Formula; Space group; Method; Remark; Result; lab value
GdIBr; P-3m1; r2SCAN+rVV10; -; "maximum magnetic moment on an individual atom 7.35 Bohr magnetons; net magnetization 0.00 T; energy change from FM to the most stable non-FM ordering -2 meV per magnetic atom"; -
Ni2CoSiS4; C2; DFT-r2SCAN; -; "maximum magnetic moment on an individual atom 2.14 Bohr magnetons; net magnetization 0.00 T; energy change from FM to the most stable non-FM ordering -2 meV per magnetic atom"; -
strontium chromium tungsten oxide (Sr2CrWO6); I4/mmm; r2SCAN+U; -; "maximum magnetic moment on an individual atom 2.32 Bohr magnetons; net magnetization 0.00 T; energy change from FM to the most stable non-FM ordering -94 meV per magnetic atom"; -
cobalt(II) orthosilicate (Co2SiO4); I-42d; r2SCAN+U; -; "maximum magnetic moment on an individual atom 2.52 Bohr magnetons; net magnetization 0.00 T; energy change from FM to the most stable non-FM ordering -15 meV per magnetic atom"; Co2SiO4 (Pnma): ordered moment 3.87 μB (single crystal, for Co, Co1 site (4a), neutron diffraction)
cesium chromium telluride (CsCr5Te8); C2/m; DFT-PBE; -; "maximum magnetic moment on an individual atom 2.97 Bohr magnetons; net magnetization 0.09 T; absolute value of the spin polarization at EF 60 %; energy change from FM to the most stable non-FM ordering -6 meV per magnetic atom"; -
manganese palladium chloride (MnPdCl6); R-3; PBE+U; -; "maximum magnetic moment on an individual atom 4.47 Bohr magnetons; net magnetization 0.00 T; energy change from FM to the most stable non-FM ordering -9 meV per magnetic atom"; -
BaUSb2N; P4/nmm; DFT-r2SCAN; the magnetic order is undecided; "maximum magnetic moment on an individual atom 1.42 Bohr magnetons; net magnetization 0.11 T; absolute value of the spin polarization at EF 63 %; energy change from FM to the most stable non-FM ordering 0.0 meV per magnetic atom"; -
Li2IrO4; P2/c; DFT-r2SCAN; -; "maximum magnetic moment on an individual atom 0.90 Bohr magnetons; net magnetization 0.00 T; energy change from FM to the most stable non-FM ordering -139 meV per magnetic atom"; -
Mn2O3(OH); P2_1; r2SCAN+U; -; "maximum magnetic moment on an individual atom 3.20 Bohr magnetons; net magnetization 1.33 T; absolute value of the spin polarization at EF 100 %; energy change from FM to the most stable non-FM ordering 43 meV per magnetic atom"; -
Sr3Fe2O5Br2; I4/mmm; r2SCAN+rVV10; -; "maximum magnetic moment on an individual atom 3.58 Bohr magnetons; net magnetization 0.00 T; energy change from FM to the most stable non-FM ordering -376 meV per magnetic atom"; ordered moment 4.07 μB (for Fe, 2 K, neutron powder diffraction)
cesium gadolinium copper sulfide (Cs3GdCu2S4); R-3m; DFT-r2SCAN; -; "maximum magnetic moment on an individual atom 6.97 Bohr magnetons; net magnetization 0.00 T; energy change from FM to the most stable non-FM ordering -2 meV per magnetic atom"; -
cobalt beryllium boride (CoBeB); I4mm; DFT-r2SCAN; the magnetic order is undecided; "maximum magnetic moment on an individual atom 0.22 Bohr magnetons; net magnetization 0.10 T; absolute value of the spin polarization at EF 54 %; energy change from FM to the most stable non-FM ordering 1.2 meV per magnetic atom"; -
potassium strontium molybdenum oxide (KSrMo2O6); F-43m; r2SCAN+U; -; "maximum magnetic moment on an individual atom 1.42 Bohr magnetons; net magnetization 0.00 T; energy change from FM to the most stable non-FM ordering -167 meV per magnetic atom"; -
β-caesium chromium triiodide; -; DFT-PBE; -; "maximum magnetic moment on an individual atom 3.59 Bohr magnetons; net magnetization 0.00 T; energy change from FM to the most stable non-FM ordering -17 meV per magnetic atom"; ordered moment 3.16 μB (β, for Cr, 1.2 K, neutron diffraction)
Gd-Ga-Al compound GdGaAl; P-6m2; DFT-r2SCAN; -; "maximum magnetic moment on an individual atom 7.20 Bohr magnetons; net magnetization 0.00 T; absolute value of the spin polarization at EF 0.0 %; energy change from FM to the most stable non-FM ordering -13 meV per magnetic atom"; -
alpha-Sr2VO4; I4/mmm; r2SCAN+rVV10; the magnetic order is undecided; "maximum magnetic moment on an individual atom 0.79 Bohr magnetons; net magnetization 0.13 T; absolute value of the spin polarization at EF 98 %; energy change from FM to the most stable non-FM ordering 0.0 meV per magnetic atom"; -
cesium iron chloride (Cs3FeCl5); I4/mcm; r2SCAN+U+rVV10; the magnetic order is undecided; "maximum magnetic moment on an individual atom 3.48 Bohr magnetons; net magnetization 0.15 T; energy change from FM to the most stable non-FM ordering 0.0 meV per magnetic atom"; -
thorium manganese germanide (ThMn2Ge2); I4/mmm; DFT-r2SCAN; -; "maximum magnetic moment on an individual atom 3.60 Bohr magnetons; net magnetization 0.00 T; absolute value of the spin polarization at EF 0.0 %; energy change from FM to the most stable non-FM ordering -135 meV per magnetic atom"; ThMn2Ge2 (phase not stated): ordered moment 1.8 μB (for Mn, 80 K, approximate, common to the compound series, neutron diffraction)
NaFePd2O6; C2/m; r2SCAN+U; -; "maximum magnetic moment on an individual atom 3.98 Bohr magnetons; net magnetization 0.00 T; energy change from FM to the most stable non-FM ordering -5.7 meV per magnetic atom"; -
iron fluoride (Fe4F13); P-4m2; r2SCAN+U; -; "maximum magnetic moment on an individual atom 4.10 Bohr magnetons; net magnetization 0.00 T; energy change from FM to the most stable non-FM ordering -84 meV per magnetic atom"; -
Eu-Pt-In compound EuPt3In; R-3m; DFT-PBE; -; "maximum magnetic moment on an individual atom 6.53 Bohr magnetons; net magnetization 0.00 T; absolute value of the spin polarization at EF 0.0 %; energy change from FM to the most stable non-FM ordering -1 meV per magnetic atom"; -
GdLuAl2; P4/mmm; DFT-r2SCAN; -; "maximum magnetic moment on an individual atom 7.23 Bohr magnetons; net magnetization 0.92 T; absolute value of the spin polarization at EF 15 %; energy change from FM to the most stable non-FM ordering 2 meV per magnetic atom"; -
KSrTiOsO6; P4mm; r2SCAN+U; -; "maximum magnetic moment on an individual atom 1.04 Bohr magnetons; net magnetization 0.00 T; energy change from FM to the most stable non-FM ordering -265 meV per magnetic atom"; -
RbVMo2O8; P-3m1; r2SCAN+U; -; "maximum magnetic moment on an individual atom 1.47 Bohr magnetons; net magnetization 0.00 T; energy change from FM to the most stable non-FM ordering -2 meV per magnetic atom"; -
CrVSiO5; C2/c; r2SCAN+U; -; "maximum magnetic moment on an individual atom 2.41 Bohr magnetons; net magnetization 0.00 T; energy change from FM to the most stable non-FM ordering -107 meV per magnetic atom"; -
Cr2O3(AsO4); P1; r2SCAN+U; -; "maximum magnetic moment on an individual atom 2.31 Bohr magnetons; net magnetization 0.00 T; energy change from FM to the most stable non-FM ordering -1 meV per magnetic atom"; -
radium barium iron oxide (RaBaFe4O8); P312; r2SCAN+U; -; "maximum magnetic moment on an individual atom 3.65 Bohr magnetons; net magnetization 0.00 T; energy change from FM to the most stable non-FM ordering -349 meV per magnetic atom"; -
lanthanum cobalt nitride (La9Co2N9); I4/mmm; DFT-r2SCAN; -; "maximum magnetic moment on an individual atom 1.38 Bohr magnetons; net magnetization 0.00 T; absolute value of the spin polarization at EF 0.0 %; energy change from FM to the most stable non-FM ordering -33 meV per magnetic atom"; -
Ni(CN)Cl; Immm; DFT-r2SCAN; -; "maximum magnetic moment on an individual atom 1.52 Bohr magnetons; net magnetization 0.00 T; energy change from FM to the most stable non-FM ordering -41 meV per magnetic atom"; -
CaNi(SeO3)2; C2/c; r2SCAN+U; -; "maximum magnetic moment on an individual atom 1.70 Bohr magnetons; net magnetization 0.00 T; energy change from FM to the most stable non-FM ordering -1.3 meV per magnetic atom"; -
U-Rh-Au-Zn compound U3Rh2AuZn3; P-62m; DFT-r2SCAN; -; "maximum magnetic moment on an individual atom 2.17 Bohr magnetons; net magnetization 0.00 T; absolute value of the spin polarization at EF 0.0 %; energy change from FM to the most stable non-FM ordering -11 meV per magnetic atom"; -
Fe6SiP2; P-62m; DFT-r2SCAN; -; "maximum magnetic moment on an individual atom 2.58 Bohr magnetons; net magnetization 1.40 T; absolute value of the spin polarization at EF 16 %; energy change from FM to the most stable non-FM ordering 12 meV per magnetic atom"; -